## Ca2HfO4 in Pbam
DFT-LDA results
remark: doubtful: it includes the strain energy of another functional's geometry
E_form: -3.70 eV atom⁻¹

## Zn2SeTe in P3m1, neutral Te vacancy (site 3 of 4), 48-atom cell, from the pure elements
DFT-LDA results
remark: doubtful: it includes the strain energy of another functional's geometry
ΔEf: 3.79 eV

## InAl2N3 in Imm2, #44, neutral nitrogen vacancy (V_N) (next to 2 Al), 54-atom supercell
r2SCAN+D4 results
total spin moment ms of the cell: 1 Bohr magnetons
maximum local spin moment: 0.048 Bohr magnetons

## Zr3MoVRuSi3 in Pm, #6
r²SCAN results
calculated energy gap: 0.00 eV

## wurtzite-derived BeSiN2(100) surface, 7.5-Å-thick slab
GGA-PBEsol results
calculated direct gap Eg,dir: 2.495 eV

## CaMgAgAu4 in I-4m2, #119
r²SCAN results
E_form: -0.55 eV atom⁻¹

## Ca2SnS4(100) surface in Pbam, #55, 7.0-Å-thick slab
PET-OMat-S (machine-learned potential) results
surface formation energy: 0.79 J m-2

## Hg4Zn2Se3Te2S in Cm
HSE results
remark: doubtful: it includes the strain energy of another functional's geometry
ΔH_mix relative to Hg4Zn2Se3Te3 (P3m1) and Hg4Zn2Se3S3 (P3m1): 7.033 meV per atom

## V2MoPd in P4/nmm, #129
r2SCAN+SOC results
remark: doubtful: the average over energy may be far from the value at the Fermi level itself, and can even change the other way
DOS near EF (about ±0.4 eV): 0.798 states/eV per atom

## WReS2Te2 in Cm, #8
r2SCAN+D3(BJ) results
E_form: -0.39 eV atom⁻¹

## Ti3Fe4Ga in P4/mmm, #123, neutral iron vacancy (V_Fe) (14-fold site), pure-element reservoirs, 32-atom supercell
GGA-PBEsol results
remark: doubtful: a label or description may not fit the structure that was computed
ΔEf: 2.35 eV

## Ti3Si2 in P4/mbm, #127
MS1 results
DOS near EF (about ±0.4 eV): 0.749 states/eV per atom

## chalcopyrite AgInSe2 in I-42d, #122
HSE03 results
calculated width of the largest electronic gap close to EF: 0.807 eV
calculated HOMO-LUMO energy gap ΔEHL: 0.807 eV
experiment: band gap 1.2 eV (powder, optical band gap)

## Lu2ScAlO6 in R3, Hf substituting for Sc, 1 in 4
HSE results
unit cell dimension a: 5.328 Å
c: 15.54 Å
average of the 6 shortest interatomic distances from the doping site: 2.140 Å
relative change in volume per atom: 0.019 %

## Rb2TiBr4I2(010) surface in C2/m, #12, 15.0-Å-thick slab
HSE results
CBM depth below vacuum: 4.35 eV

## Ti2V4W3(10-11) surface in P-3m1, #164, 10.2-Å-thick slab
HSEsol results
remark: doubtful: it includes the strain energy of another functional's geometry
surface formation energy: 2.25 J m-2

## TaNb2WC4(11-20) surface in R3m, #160, 6.3-Å-thick slab
r²SCAN results
mean nearest-neighbor separation: 2.086 Å
distance between the top and bottom atomic planes of the slab: 4.855 Å
minimum distance between any two atoms: 2.007 Å

## La5Rh2Bi in Fmmm, #69, lead replacing bismuth (Pb_Bi), 1 in every 4 substituted
HSE results
calculated HOMO-LUMO energy gap ΔEHL: 0.000 eV

## Ba2MgGa2As4 in C2/m, #12
SevenNet-0 (machine-learned potential) results
bulk elastic modulus: 38 GPa

## Cu3IrIn8 in Pm-3m, #221
r²SCAN results
density ρ: 8.582 g cm⁻³
mean nearest-neighbor separation: 2.734 Å
unit cell dimension a: 6.315 Å
average distance from Ir to its 8 nearest neighbors: 2.736 Å
average distance from Cu to its 8 nearest neighbors: 2.734 Å

## pyrite-type GeN2(001) surface in Pa-3, #205, 4.7-Å-thick slab
GGA-PBEsol results
VBM depth below vacuum: 5.09 eV

## Ba2BiSbO6 in R-3, #148
GGA-PBEsol results
E_form: -2.17 eV atom⁻¹

## ZrTi4Ir(010) surface in C2/m, #12, 4.5-Å-thick slab
SG4 results
vacuum work function: 4.02 eV

## LiEuO2(100) surface in Pnma, #62, 11.3-Å-thick slab
r²SCAN results
surface formation energy: 1.18 J m-2